| Crystal | Symmetry | Method | Remark | Result | measured |
|---|---|---|---|---|---|
| Y5Si3 | P63/mcm | r2SCAN0 | - | energy of formation -0.81 eV/atom | - |
| Tl2O3 | Ia-3 | DFT (PBEsol) | - | lattice constant a 10.600 Å | a = 10.59 Å (D5_3 (bixbyite type), diffraction) |
| corundum-type Mg₄Ta₂O₉ | - | DFT (r2SCAN) | - | cohesive energy 6.31 eV per atom | - |
| Cr2GaC | P63/mmc | SCAN | in its own antiferromagnetic order | net moment 0.00 μB/atom | - |
| rhombohedral manganese bismuth telluride | R3̄m | PBE+U | - | lattice constant a 4.386 Å; lattice constant c 42.960 Å | a = 4.334, c = 40.91 Å (diffraction) |
| SiI4 | Pa-3 | r2SCANh | - | calculated band gap 3.91 eV | - |
| rhombohedral YbFe₂O₄ | R3̄m | HSE06+D3 | D3 may have made this false | spin moment of Yb 0.98 μB; spin moment of Fe 3.87 μB; spin moment of O 0.20 μB | - |
| tetragonal barium copper sulfur fluoride | P4/nmm | AM05 | - | volume 18.4 Å³/atom | - |